Computed values

- antifluorite Na2S (Fm-3m): DFT-r2SCAN bulk modulus B 31 GPa [experiment: bulk modulus 49.4 GPa (antifluorite)]
- MnI2 (P4_2/nmc, #137): r2SCAN+rVV10 theoretical E_gap 2.75 eV [experiment: MnI2 (P-3m1): band gap 4.4 eV (film, 1 layer, scanning tunnelling microscopy and spectroscopy)]
- FeNbSe3 (P2_1/m, #11): r2SCAN+rVV10 mass density 5.82 g cm⁻³, E_compound − E_competing phases 31 meV per atom, cohesive energy E_c 4.69 eV atom⁻¹, DOS at E_F 0.18 per eV per atom
- Li5NCl2 (Immm): DFT-r2SCAN total magnetic moment per atom 0.00 μ_B/atom
- tetragonal CsAuI3 perovskite (I4/mmm): r2SCAN+rVV10 mass density 5.83 g cm⁻³, E_compound − E_competing phases -48 meV per atom, cohesive energy E_c 2.61 eV atom⁻¹
- Hf2S (P6_3/mmc, #194), no spin: r2SCAN+rVV10 ΔE_f -1.20 eV atom⁻¹
- ZrF4 (P2_1/c, #14): DFT-r2SCAN mass density 4.62 g cm⁻³, E_compound − E_competing phases -1166 meV per atom, cohesive energy E_c 5.89 eV atom⁻¹ [experiment: ZrF4 (C2/c): cohesive energy 5.85 eV per atom (heats of formation); ZrF4 (monoclinic, C2/c): density 4.6 g/cm³ (single crystal)]
- RbSbCl6 (F-43m): DFT-PBE ΔE_f -1.11 eV atom⁻¹